First-principles data

Task: estimate the revPBE0 result for NbKSe₂ (P6₃/mmc).
Answer: computed E_g 1.86 eV

Task: estimate the DD-r2SCANH result for Rb3TaCO8 (Cm).
Answer: computed E_g 8.39 eV

Task: estimate the LAK result for Li₃Ag₅ (P4/mmm) (pressurized to 12 GPa).
Answer: computed E_g 0.00 eV

Task: estimate the HISS result for C10H24Cu2N4O8 (P-1) (at 2 GPa) (remark: not the ground state).
Answer: computed E_g 4.37 eV

Task: estimate the hybrid DFT (HSE06) result for IrCa₃O₆ (Fm3̄m) (remark: doubtful).
Answer: computed E_g 1.30 eV

Q: What does HSE12 give for W₆TaHf₂ (C2/m) (same cell size and shape as Ti₂TaW₆)?
A: The computed E_g is 0.00 eV.

Q: What does hybrid DFT (HSE06) give for PdIr₃Ce₂Si₄ (P4̄m2) (pressurized to 2.5 GPa)?
A: The computed E_g is 0.00 eV.

Q: What does hybrid DFT (HSE06) give for BaSrTi2O6 (P4/mmm) (-0.8% biaxial strain in the (001) plane)?
A: The computed E_g is 3.24 eV.
Measurements on BaSrTi2O6 (alloy, Pm-3m) find a band gap of 3.46 eV (film, optical absorption edge).

Task: estimate the BEEF-vdW result for AgCu₇ (Fm3̄m).
Answer: computed E_g 0.00 eV

Q: What does hybrid DFT (HSE06) give for Co₂RuGeSi₂ (Amm2) (under uniaxial strain of +1% in the [001] direction)?
A: The computed E_g is 0.00 eV.

Q: What does GW (G₀W₀@r2SCAN) give for La₂STeH₂ (P3̄m1)?
A: The computed E_g is 3.09 eV.

Task: estimate the AK13 result for bismuth tungsten oxide (C2/m) (under uniaxial strain of -3% in the [010] direction).
Answer: computed E_g 2.39 eV

Task: estimate the rSCAN result for AlMn₂WB₄ (Pmmm) (same cell size and shape as CrMn₂AlB₄).
Answer: computed E_g 0.00 eV

Q: What does HSE06+D3(BJ) give for HfPt2Se4Te2 (Cm) (+1% biaxial strain in the (001) plane)?
A: The computed E_g is 0.36 eV.

Task: estimate the DFT (r2SCAN) result for Ni₈ZrHfAs₄ (Cmmm).
Answer: computed E_g 0.00 eV

Task: estimate the GLLB-SC result for BiTe₂I₄ (P1̄).
Answer: computed E_g 1.39 eV